Calculated properties

[r2SCAN meta-GGA] HfRh3B4 (space group P63/m): mean atomic volume = 10.7 Å^3/atom
[r2SCAN meta-GGA] hexagonal AgBaSb (space group #194), (10-11)-oriented surface: specific surface energy = 0.65 J m-2
[optB86b-vdW] In3Te2Se2 (space group R-3m): formation energy from the elements = -0.38 eV atom⁻¹
[VASP (PBEsol)] WSe2 grown in a hydrogen ambient (10^−3.5 bar, 600 °C, anion share 0.3) with Ta at a doping level of 10^17.1 cm⁻³ and given a post-growth anneal at 425 °C (remark: an upper limit): common logarithm of the compensating charge per cubic centimetre = 12
[r2SCAN+rVV10] NaPaO3 (space group Pnma), (100) surface: specific surface energy = 1.24 J m-2
[r2SCAN+rVV10] trigonal Tl3Hf2C (space group #164): formation energy from the elements = -0.39 eV atom⁻¹
[r2SCAN meta-GGA] D03 Mg3La, interstitial hydrogen atom: binding energy (BE) of one additional H atom = 0.29 eV, effective volume of one added hydrogen atom = -0.9 Å^3, change in total cell magnetisation on addition of one hydrogen atom = 0.00 μB
[r2SCAN+rVV10] cubic magnesium polonide (space group #216): mass density = 5.33 g cm⁻³, energy relative to the most stable decomposition products = -367 meV atom⁻¹, cohesive energy Ec = 2.86 eV atom⁻¹ [experiment: MgPo (NiAs type, P63/mmc): density = 6.7 g/cm³ (calculated from lattice parameters)]
[DFT (PBE)] rock-salt lanthanum monoarsenide: mean atomic volume = 29.7 Å^3/atom [experiment: volume = 29.09 Å³/atom (diffraction)]
[our DFT code (PBE)] −2%-strained Pt/Ru(0001) surface at 3000 Pa and 300 °C: lowest swap energy with the first subsurface layer = 0.44 eV, ΔE‡(O + H) = 0.64 eV, Ea(OH + H) = 0.25 eV, log₁₀ of the cleaning time t_clean in s = -5.80
[HSE06 hybrid DFT] orthorhombic GaBe4AsTe4 (space group #31): theoretical band-gap energy = 2.42 eV
[Quantum ESPRESSO (PBE)] lonsdaleite-structure carbon 20 microns thick with 2.8 × 10¹⁶ dopants per cm³ (remark: an upper limit): log10 of the tunneling current density at breakdown = -20 A/cm²
[DFT (PBEsol)] cation-first In4P3As/GaInAs2 interface with GaInAs2 under +0.25% strain: absolute strain in the barrier layer = 0.709 %
[r2SCAN, harmonic] rock-salt thorium monosulphide: frequency of the lowest-lying optic mode at the Brillouin-zone centre (r²SCAN, imaginary taken as negative) = 275 cm^-1, maximum Γ-point phonon frequency ω_max (r²SCAN, no non-analytic term correction) = 275 cm^-1, r2SCAN minimum phonon frequency ω_min over cell-doubling modes (< 0 if imaginary) = 51 cm^-1, r2SCAN imaginary soft-mode frequency (most negative value, 0 if none) = 0 cm^-1, maximum phonon wavenumber at the r2SCAN level = 307 cm^-1, average phonon frequency ⟨ω⟩ calculated with r2SCAN = 184 cm^-1
[r2SCAN meta-GGA] orthorhombic InNaK2O3 (space group #67): formation energy from the elements = -1.57 eV atom⁻¹
[HSE06 hybrid DFT] orthorhombic CeBa2O4 (space group #55): theoretical smallest direct gap = 4.26 eV
[r2SCAN meta-GGA] URh2B2C (space group I4/mmm): formation energy from the elements = -0.56 eV atom⁻¹
[r2SCAN meta-GGA] orthorhombic AlYBa2Po5 (space group #36): mean atomic volume = 38.9 Å^3/atom
[HSE (32% exact exchange) defect energies with charge neutrality] 10^19 cm⁻³ Si in AlGaN with 79% Al, grown at 810 °C and Δμ(N) = −1.1 eV: log10 electron carrier concentration (cm^-3) = 15.39, supersaturation of the n-type dopant = 0.507 eV
[our DFT code (r2SCAN, Freysoldt)] S center in Al28Ga20N48: ε(+/−) depth = -0.613 eV, optical ionisation energy (E_opt) = 0.000406 eV
[DFT (PBE)] F–Si–O–Si(CH2)(O)–NH2 dimer under −1% strain: steric and strain contribution to the energy = 1.30 eV per dimer, ionization energy = 4.18 eV
[learned potential, on a structure that it relaxed and DFT didn't] orthorhombic Sn2RhY (space group #63), (010)-oriented surface: carbon adsorption energy predicted by a machine-learning interatomic potential on a structure optimised by the potential rather than by DFT = 3.22 eV, MLIP adsorption energy of CH3 at the MLIP-relaxed geometry, without DFT relaxation = 1.29 eV, C adsorption energy minus CH3 adsorption energy from a machine-learned potential (geometry optimised with that potential, not DFT) = 1.92 eV
[r2SCAN meta-GGA] monoclinic Cu8Rb3S6 (space group #12): formation energy from the elements = -0.61 eV atom⁻¹
[r2SCAN meta-GGA] rhombohedral rubidium iodate (space group #160): ⟨ħω_LO⟩ = 31 meV
[PET-OMat, on slabs that it relaxed and DFT didn't] trigonal lithium hexafluorohafnate (space group #162): weighted surface energy of the Wulff shape (slabs relaxed by MLIP only) = 0.30 J m-2, area fraction of the dominant facet family in the Wulff shape (slabs relaxed by MLIP only) = 55 %, equilibrium morphology flatness (slabs optimized with a machine-learning force field alone) = 1, elongation ratio of the Wulff construction (ML-potential-relaxed slabs, no DFT relaxation) = 1.45, sphericity Ψ of the Wulff construction from MLIP-relaxed slabs without DFT relaxation = 0.92
[r2SCAN+U] orthorhombic potassium ferrate(V) (space group #42): mass density = 2.87 g cm⁻³, energy relative to the most stable decomposition products = 35 meV atom⁻¹
[r2SCAN meta-GGA] OsSi (space group Pm-3m): mass density = 14.33 g cm⁻³, energy relative to the most stable decomposition products = 27 meV atom⁻¹, cohesive energy Ec = 6.74 eV atom⁻¹, electronic DOS g(EF) = 0.13 per eV per atom [experiment: density = 13.98 g/cm³ (CsCl type)]
[the Bethe-Salpeter equation (on r2SCAN's bands, from G0W0's gap)] zircon-type scandium orthophosphate (space group #141), gap: G0W0: theoretical E_opt (lowest bright exciton, QP gap from G0W0) = 7.12 eV
[DFT (PBE)] hexagonal Ta3K2Se6 (space group #189), (0001)-oriented surface, alternative slab cut: specific surface energy = 0.57 J m-2
[HSE06 hybrid DFT] CsI2Br (space group Pnma): theoretical smallest direct gap = 2.87 eV
[r2SCAN, with faces that a learned potential relaxed and DFT didn't] tetragonal ZnIr3 (space group #139): formation energy of a 5 nm nanoparticle from MLIP-relaxed slabs (no DFT relaxation) = 0.218 eV atom⁻¹
[r2SCAN+rVV10] trigonal CdPbTeO6 (space group #163): mass density = 7.93 g cm⁻³, energy relative to the most stable decomposition products = 72 meV atom⁻¹, cohesive energy Ec = 3.79 eV atom⁻¹